Computed values

Ru₂Pd₂Si₃Ge in Pm; PBE; mean atomic volume 15 Å^3/atom
cubic BaF2 in Fm-3m, -0.8% uniaxial strain along [111]; PET-OMat-S (machine-learned potential); mean atomic volume 21 Å^3/atom; vs lab value: unstrained BaF2 (Fm-3m): volume 19.86 Å³/atom (diffraction)
KAsGeO in R3m; r²SCAN; mean atomic volume 33 Å^3/atom
fluorite ceria; PBE+D3; mean atomic volume 13 Å^3/atom; vs lab value: volume 13.19 Å³/atom (295 K, diffraction)
ordered Sn₀.₇₅Ge₀.₂₅ in P4̄m2, -0.8% equibiaxial strain in (001); PBE; mean atomic volume 33 Å^3/atom
tantalum tungsten carbide (TaWC₂) in Pmm2, +2% equibiaxial strain in (001); PBE; mean atomic volume 11 Å^3/atom
Be3NF3 in Pm-3m; PBE; mean atomic volume 7 Å^3/atom
tungsten molybdenum silicide (W₂MoSi₆) in C2/m; PET-OMat-S (machine-learned potential); mean atomic volume 14 Å^3/atom
V3Sb2Se3 in P-62m, +1.2% uniaxial strain along [0001]; PBEsol; mean atomic volume 20 Å^3/atom
Ga5InN6 in R3; r²SCAN; mean atomic volume 12 Å^3/atom
gadolinium gallium aluminum oxide (GdGaAl₂O₆) in Cm; SevenNet-0+D3(BJ) (machine-learned potential); mean atomic volume 11 Å^3/atom
sodium tin oxide (Na₄SnO₃) in Cc; PBEsol; mean atomic volume 17 Å^3/atom